FePt₂Cu (I4/mmm) by r2SCAN => bulk modulus 221 GPa
BaMo₂O₄ (Fd3̄m) by r2SCAN+U => bulk modulus 138 GPa
ilmenite-type lithium metaarsenate by r2SCAN => bulk modulus 105 GPa
NbMnB (P6̄2m) by r2SCAN => bulk modulus 286 GPa
corundum-type vanadium sesquioxide (R3̄c) by r2SCAN => bulk modulus 199 GPa [measured: bulk modulus 175 GPa (powder, X-ray diffraction under hydrostatic compression)]
PtZnSi (F-43m) by r2SCAN => bulk modulus 153 GPa
Zr₇B₈N₃ (R3m) by r2SCAN => bulk modulus 249 GPa
layered hexagonal AlN (P63/mmc) by r2SCAN => bulk modulus 225 GPa [measured: AlN (wurtzite, P63mc): bulk modulus 209 GPa (ultrasonics)]
ScCoPt2 (I4/mmm) by r2SCAN => bulk modulus 180 GPa
SrCaScRuO₆ (P2₁) by r2SCAN => bulk modulus 166 GPa
monoclinic CuO (C2/c) by r2SCAN+U => bulk modulus 112 GPa
ScNb₃O₆ (P6̄2m) by r2SCAN => bulk modulus 180 GPa